First-principles data

When La2HgO4 [P-3m1] is calculated with r2SCAN, the electronic permittivity by r2SCAN is 4.10.
We ran r2SCAN on a Ti4AlC3(0001) slab [P6_3/mmc] and found that its surface energy is 2.13 J/m2.
When MgGa(CN2)2F [P-1] is calculated with r2SCANh (remark: without LO-TO splitting), the highest zone-center phonon is 2199 cm-1.
We ran r2SCAN+rVV10 on Zn2AuAlTe4 [I-42m] and found that its formation energy is -0.42 eV/atom.
When Hg2SeS [I-42d] is calculated with r2SCAN, the formation energy is -0.22 eV/atom.
When K2Hf3O6(O2) [P2_1/m] is calculated with HSE06, the calculated least direct gap is 4.96 eV, the density is 6.34 g/cm³ and the energy above competing phases is 39 meV/atom.
We ran r2SCAN on Cs6Al4O8(O2) [Imm2] and found that its bulk modulus is 21 GPa.
We ran r2SCAN+U on copper monoxide [P4_2/m] and found that its shear modulus is 45 GPa and its Young's modulus is 125 GPa. In experiments on CuO (C2/c), the shear modulus is 47 GPa (polycrystal, measured elastic data extrapolated to full density) and the Young's modulus is 125 GPa (polycrystal, measured elastic data extrapolated to full density).
When (CO2)(BF3)(CF4)(ClO2F)2 [C2] is calculated with r2SCAN+D4, the density is 2.04 g/cm³.
We ran r2SCAN on Ag2CdGeO4 [I-4] (remark: only rough, in a semimetal) and found that its ratio of the second-greatest to the greatest of the three principal plasma energies is 1.
We ran HSE06 on La3BiThO4Te [P4mm] and found that its formation energy is -3.01 eV/atom.
We ran r2SCAN on a Mg2SnGeSb4(112) slab [I-4] and found that its surface energy is 0.48 J/m2.
When Y3CuSnS7 [P6_3] is calculated with r2SCAN, the density is 4.35 g/cm³, the energy above competing phases is 17 meV/atom and the cohesive energy is 5.00 eV/atom. Experiment gives it a density of 4.468 g/cm³ (hexagonal, calculated from X-ray cell).
We ran HSE06 on TlScTe2 [R-3m] and found that its calculated band gap is 0.53 eV.
We ran phonons alone in r2SCAN, at 300 K on BaAg4Cd [Cmmm] (spin-orbit: if heavy) and found that its phonon-limited resistivity at 300 K in r2SCAN, with any correction for spin-orbit coupling is 16.93 μΩ cm and its mean free path of electrons at 300 K in r2SCAN, with any correction for spin-orbit coupling is 8.7 nm.
When V3BN [Cmcm] (spin-orbit: if heavy) is calculated with r2SCAN, the logarithmic mean energy of the phonons that couple is 35.8 meV, the London penetration depth without defects in r2SCAN, with any correction for spin-orbit coupling is 64 nm, the coherence length without defects in r2SCAN, with any correction for spin-orbit coupling is 462 nm and the product of λ and the phonons' mean square energy in r2SCAN, with any correction for spin-orbit coupling is 742 meV².